We ran DFT (PBEsol) on PaBr₄ (protactinium bromide) (I4₁/amd, No. 141) and found that its average volume per atom is 30 A^3/atom. Experimentally, it has a volume of 30.98 Å³/atom (diffraction). We ran CHGNet 0.3.0 (machine-learned potential) on CFeO₂Sr (P4/mmm, No. 123) (-0.75% uniaxial strain along [001]) and found that its average volume per atom is 12 A^3/atom. When the Nb-Mo-Co compound Nb₂Mo₄Co₇ (R3m, No. 160) is calculated with MACE-MPA-0 (machine-learned potential), the average volume per atom is 13 A^3/atom. When corundum-type O₃Ti₂ (R3̄c, No. 167) (+0.5% uniaxial strain along [0001]) is calculated with rVV10, the average volume per atom is 11 A^3/atom. In the lab, unstrained O3Ti2 (R-3c) shows a volume of 10.44 Å³/atom (diffraction). We ran PET-OMat-S (machine-learned potential) on NaZnO₄ (sodium zinc oxide) (P2/m, No. 10) (+0.75% uniaxial strain along [010]) and found that its average volume per atom is 11 A^3/atom. When Mo (Im-3m) is calculated with DFT (PBE), the average volume per atom is 16 A^3/atom. As measured, it has a volume of 15.59 Å³/atom (diffraction). We ran r2SCAN meta-GGA on CN₂Nb₂V (P6̄m2, No. 187) and found that its average volume per atom is 10 A^3/atom. We ran DFT (PBEsol) on In2AlSb3 (P3m1) and found that its average volume per atom is 33 A^3/atom.